Compound & Space group & Case & Theory & Remark & Result & expt. \\
\hline
Hf5MnRh4 & P4/mmm & (110) surface, 4.5 Å film & r2SCAN & - & magnetic moment per atom 0.27 μB/atom & - \\
beta-W & - & platinum substitutional (Pt$_{\mathrm{W}}$) (12-fold site), 1 out of 32 & PET-OMat-S (machine-learned potential) & - & substitutional energy -0.47 eV & - \\
LuMn$_2$Ge$_2$ & I4/mmm, #139 & (100) face, 7.7-Å-thick slab & PBEsol+DMFT & - & largest persistent d-electron local moment in the paramagnet 2.995 μ_B; maximum instantaneous local moment of a d shell 3.261 μ_B & - \\
Ca$_3$SiS & Imma, #74 & - & r2SCAN & - & bulk modulus B 41 GPa & - \\
Sn$_3$Ge$_6$Si$_{14}$P & P1, #1 & long dopant–dopant distance & GFN1-xTB (tight binding) & - & defect–defect interaction energy (negative if attractive) 1.152 eV & - \\
BaScAuS$_3$ & P2$_1$/m, #11 & - & HSE06 & - & calculated E$_g$^dir 1.034 eV & - \\
AlNbO$_4$ & C2/c, #15 & (010) face, 10.1-Å-thick slab & HSE06 & - & nearest-neighbor distance averaged over all atoms 1.824 Å; slab thickness d between the centres of the outermost atoms 9.406 Å; minimum atomic pair distance r$_{min}$ 1.734 Å & - \\
TaNi$_6$Cu$_5$ & P2/m, #10 & - & PBEsol & - & Debye temperature derived from elastic moduli 404.0 K & - \\
TiN & - & - & PBEsol & - & average volume per atom 9.3 Å3/atom & volume = 9.51 Å³/atom (diffraction) \\
Ca4Al2N & I41/amd & (110) surface, 5.1 Å film & PBEsol & - & average DOS within approximately ±0.2 eV of the Fermi level 0.706 states/eV per atom & - \\
VRuCoGa & P4mm, #99 & (110) face, 8.4-Å-thick slab & MVS & - & magnetic moment per atom 0.06 μB/atom & - \\
SrO2 & Immm & (010) surface, 10.9 Å film & GW (G₀W₀@r²SCAN) & - & calculated electronic band gap 4.60 eV & - \\
BaCuBi & I4$_1$md, #109 & - & WC & doubtful: it includes the strain energy of another functional's geometry & formation energy from the elements -0.52 eV per atom & - \\
Rh$_3$Cu & R$\bar{3}$m, #166 & - & vdW-DF-C09 & - & average DOS within approximately ±0.2 eV of the Fermi level 1.156 states/eV per atom; average band velocity magnitude at E$_F$ 4.286 10⁵ m/s & - \\
MnP-type ZrTe & - & (110) face, 6.7-Å-thick slab & r²SCAN+D3(BJ)-ATM+SOC & doubtful: the cells may differ in a second way, such as a distortion that only some of them made, so their differences needn't come from the stated change & E$_{vac}$ − E$_F$ 3.69 eV & - \\
Na2MnTeO6 & R3 & Fe substituting for Mn, 1 in 4 & r2SCAN & doubtful & substitutional energy 2.48 eV & - \\
Au$_2$Cu$_3$ & Immm, #71 & (001) face, 14.6-Å-thick slab & r2SCAN & - & surface energy γ 1.03 J/m^2 & Cu0.6Au0.4 (alloy): mean surface energy = 0.93 J/m² (1123 K) \\
Hf3ZrPd2 & P4mm & - & AM05 & - & average DOS within approximately ±0.4 eV of the Fermi level 0.688 states/eV per atom & - \\
ZrPd$_7$As$_2$ & I4/mmm, #139 & (100) face, 6.1-Å-thick slab & vdW-DF2 & - & E$_{vac}$ − E$_F$ 4.86 eV & - \\
In$_2$Ga$_6$Se$_7$S & Cm, #8 & 2D slab, 1L & rVV10 & - & calculated E$_g$^dir 1.515 eV & - \\
NaBa$_2$RuO$_6$ & - & (110)-oriented film, ~12 Å thick, outermost O replaced by N & PBEsol+DMFT & doubtful: differences from other cells or methods may come from unequal k-meshes, smearings or other settings & largest persistent d-electron local moment in the paramagnet 0.779 μ_B; maximum instantaneous local moment of a d shell 1.764 μ_B & - \\
ordered Fe$_3$Si$_{0.25}$Ge$_{0.75}$ & Pm$\bar{3}$m, #221 & - & SevenNet-0 (machine-learned potential) & - & formation energy from the elements -0.23 eV per atom & - \\
Y$_3$Ag$_2$Al & C2/m, #12 & - & HSE06 & - & calculated electronic band gap 0.00 eV & - \\
Hf$_5$Te$_4$ & I4/m, #87 & bromine atom occupying a tellurium lattice site (Br$_{\mathrm{Te}}$), 1 out of 12 & PBEsol & - & substitutional energy 0.62 eV & - \\
ZnGeN2 & I-42d & - & PBEsol & - & elastic stiffness coefficient c$_{13}$ 146.2 GPa; elastic stiffness coefficient c$_{33}$ 257.1 GPa; elastic stiffness coefficient c$_{44}$ 142.2 GPa; Poisson's ratio (Voigt–Reuss–Hill average) 0.271; longitudinal sound speed in the polycrystalline material 7.165 km/s; isotropic aggregate V$_S$ 4.014 km/s & - \\
CoAu$_3$Al$_6$ & P3m1, #156 & copper atom occupying a gold lattice site (Cu$_{\mathrm{Au}}$) (next to 7 Al), 1 out of 12 & rev-vdW-DF2 & doubtful: it includes the strain energy of another functional's geometry & substitutional energy 0.47 eV & - \\
Y6MoO12 & R-3 & Se substituting for O (next to 4 Y), 1 in 36 & r2SCAN & - & a-axis lattice constant 9.836 Å; c-axis lattice parameter 9.382 Å; ⟨d⟩ from the doped site to its 4 NNs 2.666 Å; volume change per atom 2.899 % & - \\
CaAgCuSi$_2$ & I$\bar{4}$m2, #119 & (100) face, 6.2-Å-thick slab & HSE06 & doubtful: it includes the strain energy of another functional's geometry & surface energy γ 1.16 J/m^2 & - \\
LaZnSi & P6$_3$/mmc, #194 & neutral interstitial carbon (C$_{\mathrm{i}}$), 36-atom supercell, referenced to the pure elements & r²SCAN+SOC & doubtful: it includes the strain energy of another functional's geometry & formation energy 1.21 eV & - \\
RuIn$_3$ & - & (100)-oriented film, ~7 Å thick, outermost In replaced by Pb & HSEsol+SOC & - & calculated electronic band gap 0.00 eV & - \\
sulphotsumoite (Bi$_3$Te$_2$S) & - & cadmium atom occupying a bismuth lattice site (Cd$_{\mathrm{Bi}}$) (next to 6 Te), 16.7% Cd doping & r²SCAN+D3(BJ) & - & a-axis lattice constant 4.254 Å; c-axis lattice parameter 23.58 Å; ⟨d⟩ from the doped site to its 6 NNs 2.994 Å; volume change per atom -4.196 % & - \\
Y$_2$Ir$_3$Si$_5$ & C2/c, #15 & - & r2SCAN & - & average DOS within approximately ±0.4 eV of the Fermi level 0.336 states/eV per atom & - \\